Computed values

When B2NP (R3m) (+2% biaxial strain parallel to (0001), zero out-of-plane strain) is calculated with B3LYP, the theoretical band gap is 2.18 eV.

We ran PBEsol0 on 10H-ZnS (P63mc) (at 1.5 GPa) and found that its theoretical band gap is 3.89 eV. Experiment gives ZnS (zincblende, F-43m) at ambient pressure a band gap of 3.68 eV (300 K).

We ran GW (G0W0@PBE) on YScInN3 (P3m1) and found that its theoretical band gap is 1.99 eV.

When ordered W0.5Mo0.5O3 (Pm) is calculated with GGA-PBE, the theoretical band gap is 1.25 eV.

When ordered Sn0.5Si2Ge1.5C (Cm) (+1% axial strain in the [001] direction) is calculated with GGA-PBEsol, the theoretical band gap is 0.00 eV.

When ordered Mg0.5Zn0.5SiO3 (Pmc21) (at the lattice parameters of MgZnGe2O6) is calculated with HSE06@PBE, the theoretical band gap is 4.63 eV.

When PdNiGe2 (Pmn21) (+4.5% axial strain in the [001] direction) is calculated with GGA-PBEsol, the theoretical band gap is 0.00 eV.

We ran HSE06+D3(BJ) on GeSi2O6 (C222) (+2% axial strain in the [100] direction) and found that its theoretical band gap is 6.16 eV.

We ran optB88-vdW on K2ClBr (C2/m) and found that its theoretical band gap is 4.62 eV.

We ran HSE06 hybrid DFT on ordered SnS0.5Se0.5 (Pmc21) and found that its theoretical band gap is 0.90 eV.

We ran LDA (VWN) on ordered Mg0.75Zn0.25O (P4/mmm) and found that its theoretical band gap is 2.62 eV.

We ran GGA-PBEsol on BaAg2TiSe4 (I222) (-3% biaxial strain parallel to (010), zero out-of-plane strain) and found that its theoretical band gap is 0.00 eV.

When ordered ZnS0.5Se0.5 (Cm) (-0.5% (100) biaxial strain) is calculated with r2SCAN meta-GGA, the theoretical band gap is 2.27 eV.

We ran GGA-PBE on BeGeAs2 (R3m) and found that its theoretical band gap is 0.00 eV.

We ran GGA-PBE on ordered MoSe0.5Te1.5 (P3m1) (-1.5% (0001) biaxial strain) and found that its theoretical band gap is 0.51 eV.

When InAlAsBi (Pmm2) is calculated with WC, the theoretical band gap is 0.00 eV.

When TiMoSe4 (P-6m2) (+0.75% axial strain in the [0001] direction) is calculated with r2SCAN meta-GGA, the theoretical band gap is 0.00 eV.

We ran GGA-PBE on NaAlGa (P4/nmm) and found that its theoretical band gap is 0.00 eV.

When BiTe (R-3m) (+1% biaxial strain in the (0001) plane, other dimensions held) is calculated with vdW-DF-cx, the theoretical band gap is 0.00 eV.

We ran GW (G0W0@PBE) on ordered Mg0.5Zn0.5O (P3m1) and found that its theoretical band gap is 3.56 eV. When Mg0.5Zn0.5O (alloy, P63mc) is measured, the band gap is 4.5 eV (film).

When ordered Sc1.5Al0.5BN3 (Cm) is calculated with HSE06 hybrid DFT, the theoretical band gap is 3.16 eV.

When Pb2HgSn2Te5 (P4mm) (-1% (001) biaxial strain) is calculated with GGA-PBEsol, the theoretical band gap is 0.00 eV.

When ordered Hf0.5Zr0.5N (P-6m2) (-1.6% (0001) biaxial strain) is calculated with TPSS, the theoretical band gap is 0.00 eV.

We ran HSE06@PBE on YInN2 (P4/nmm) (+1.6% axial strain in the [110] direction) and found that its theoretical band gap is 1.68 eV.

We ran optB88-vdW on 3R-MoS2 (R3m) and found that its theoretical band gap is 0.91 eV.

When BaSiO3 (Amm2) (-2% (001) biaxial strain) is calculated with PBE0@PBE, the theoretical band gap is 6.09 eV.

We ran GGA-PBE on MgZn2S3 (Pmn21) and found that its theoretical band gap is 2.48 eV.

We ran DFT-LDA on ordered Ga0.5In0.5N (P3m1) (remark: doubtful: the gap is so narrow that the bands may be crossed or inverted) and found that its theoretical band gap is 0.12 eV. Experimentally, Ga0.5In0.5N (alloy, wurtzite, P63mc) has a band gap of 1.75 eV (film, 295 K, optical absorption).

When alpha-cristobalite-like CO2 (-3.6% (001) biaxial strain) is calculated with PBEsol+D3, the theoretical band gap is 6.68 eV.

When MgZn3O4 (P3m1) (-1.5% biaxial strain in the (0001) plane) is calculated with HSE06@PBE, the theoretical band gap is 2.82 eV. As measured, MgZn3O4 (alloy, P63mc) has a band gap of 3.83 eV (film, optical absorption).

We ran PBE0@PBE on ordered Si0.5Ge0.5 (Pmm2) (+0.8% (001) biaxial strain) and found that its theoretical band gap is 1.54 eV. Experiment gives Si0.5Ge0.5 (alloy, amorphous) an optical gap of 1.45 eV (film, hydrogenated a-Si,Ge:H, about 50 at.% Ge, glow discharge, Tauc plot).

When Ba2MnMoO6 (I4/mmm) is calculated with GGA-PBE (remark: not the ground state), the theoretical band gap is 0.00 eV.